- Rb2GeTe2S in C2/m: HSEsol theoretical smallest direct gap 2.23 eV, ρ 3.83 g/cc
- Nb2Mo2O11 in C2/m: HSE06 theoretical smallest direct gap 4.06 eV
- KAu2Bi in Pmmn: r²SCAN theoretical smallest direct gap 0.49 eV
- LiScS2 in R-3m: HSE06 theoretical smallest direct gap 3.64 eV
- ordered RbI0.8Br0.2 in P-6m2: HSE06 theoretical smallest direct gap 4.87 eV
- KSb4F13 in I-4: HSE06 theoretical smallest direct gap 6.34 eV
- HfClF3 in Fmmm: HSE06 theoretical smallest direct gap 4.67 eV
- K2O in I41/amd: HSE06 theoretical smallest direct gap 1.46 eV
- BaLa2O4 in I-42d: HSE06 theoretical smallest direct gap 5.00 eV
- KMoF4 in P4/mbm: HSE06 theoretical smallest direct gap 3.70 eV
- Rb2SnO2F2 in I4/mmm: HSE06 theoretical smallest direct gap 3.77 eV
- BiSbI2 in C2/m: HSE06 theoretical smallest direct gap 1.34 eV
- ZrSnS3 in Pnma: r²SCAN+rVV10 theoretical smallest direct gap 1.13 eV [observed: band gap 1.16 eV (powder, optical measurement)]
- BaLaSbO4 in I4mm: HSE06 theoretical smallest direct gap 2.44 eV
- NaCuHfS3 in Cmcm: HSE06 theoretical smallest direct gap 1.61 eV [observed: NaCuHfS3 (Pnma): band gap 1.5 eV (powder, diffuse reflectance)]
- EuCl2 in Pnma: r²SCAN+rVV10 theoretical smallest direct gap 1.23 eV
- BaLu2NiO5 in Immm: r²SCAN theoretical smallest direct gap 2.27 eV
- K3P in P63/mmc: HSE06 theoretical smallest direct gap 0.90 eV, ρ 1.75 g/cc, formation energy with respect to competing phases -4 meV/atom
- Cd2(OH)3F in Imm2: HSE06 theoretical smallest direct gap 3.61 eV
- SrTiF6 in R-3m: PBE0 theoretical smallest direct gap 7.62 eV, ρ 3.93 g/cc, formation energy with respect to competing phases 44 meV/atom
- CaC2 in P3121: HSE06 theoretical smallest direct gap 4.65 eV
- Tl3TaS4 in R3c: HSE06 theoretical smallest direct gap 3.61 eV [observed: Tl3TaS4 (I-43m): band gap 2.7 eV (optical absorption edge)]
- MnFeSe2 in P-4m2: HSE06 theoretical smallest direct gap 2.91 eV
- Na3As-type K3As in P63/mmc: HSE06 theoretical smallest direct gap 0.71 eV, ρ 2.12 g/cc, formation energy with respect to competing phases -74 meV/atom [observed: density 2.14 g/cm³]